Simulation summary

According to PBE, ordered Si<sub>0.5</sub>Ge<sub>0.5</sub> in P3m1 has a volume of 22.1 Å3/atom.
According to PBE, HfTi3Si4 in Pmm2 has a volume of 15.6 Å3/atom.
Measurements on HfN (Fm-3m) find a volume of 11.53 Å³/atom (diffraction). At the PBE level, the hafnium nitride HfN in F-43m shows a volume of 14.6 Å3/atom.
At the CHGNet 0.3.0 (machine-learned potential) level, ordered Sn<sub>0.5</sub>Si<sub>0.5</sub>O<sub>2</sub> in I4<sub>1</sub>/a shows a volume of 10.1 Å3/atom.
Experiment gives unstrained HAlO2 (Pnma) a volume of 7.38 Å³/atom (diffraction). At the SevenNet-l3i5 (machine-learned potential) level, HAlO2 in Pa-3 (+1.6% uniaxial strain along [001]) shows a volume of 6.9 Å3/atom.
At the r2SCAN level, the tantalum titanium silicide TaTi<sub>3</sub>Si<sub>4</sub> in Pmmm ((001) biaxial strain, ε = +0.8%) shows a volume of 14.9 Å3/atom.
At the PBE level, HgSnGeO in R3m shows a volume of 25.2 Å3/atom.
According to PBEsol, O<sub>8</sub>SiTi<sub>3</sub> in P2/m ((001) biaxial strain, ε = -2.4%) has a volume of 9.5 Å3/atom.
In experiments on Mg0.5Cd0.5 (Pmma), the volume is 21.31 Å³/atom (diffraction). At the LDA level, ordered Mg<sub>0.5</sub>Cd<sub>0.5</sub> in Pmma shows a volume of 19.2 Å3/atom.
At the PET-MAD-S 1.6+D3(BJ) (machine-learned potential) level, AlBNP in P-6m2 shows a volume of 14.8 Å3/atom.
At the PET-OMat-S (machine-learned potential) level, the tantalum vanadium oxide Ta<sub>3</sub>VO<sub>10</sub> in Pm (-1% uniaxial deformation along [010]) shows a volume of 13.7 Å3/atom.
According to PBE, ordered Hf<sub>0.25</sub>Zr<sub>0.5</sub>Ti<sub>0.25</sub>N in Pmm2 has a volume of 11.4 Å3/atom.
According to WC, Na4HgAs2 in R-3m has a volume of 27.9 Å3/atom.
Measurements on AlSb (F-43m) find a volume of 28.86 Å³/atom (diffraction). At the r2SCAN+D3(BJ)+SOC level, the aluminum antimonide AlSb in Cmcm shows a volume of 24.0 Å3/atom.
At the vdW-DF-cx level, CGePb<sub>4</sub> in P3m1 shows a volume of 27.4 Å3/atom.
At the BLYP level, B<sub>3</sub>Ca<sub>3</sub>LiMgN<sub>6</sub> in R-3m ((0001) biaxial strain, ε = +2.4%) shows a volume of 13.1 Å3/atom.
At the PBE level, TiTaRu2 in P4/mmm (+2% uniaxial strain along [001]) shows a volume of 15.3 Å3/atom.
At the MACE-MPA-0 (machine-learned potential) level, intermetallic SrNi<sub>2</sub>Ag<sub>3</sub> in P6/mmm ((0001) biaxial strain, ε = -1%) shows a volume of 19.2 Å3/atom.
At the PBEsol level, ordered CuGa<sub>0.5</sub>Al<sub>0.5</sub>O<sub>2</sub> in P-3m1 shows a volume of 10.4 Å3/atom.
According to PBEsol, GaB3As2Sb2 in P3m1 (at 4 GPa) has a volume of 17.2 Å3/atom.
According to PBE+U, CaCr3Co4O12 in Im-3 has a volume of 9.9 Å3/atom.
At the PBE level, CrFeZnAl in P4mm shows a volume of 13.4 Å3/atom.
At the LDA level, Y3InS3Se3 in R3m shows a volume of 24.5 Å3/atom.
Experiment gives TaPbSe2 (P-6m2) a volume of 23.96 Å³/atom (diffraction). At the r2SCAN level, TaPbSe2 in P-6m2 shows a volume of 24.5 Å3/atom.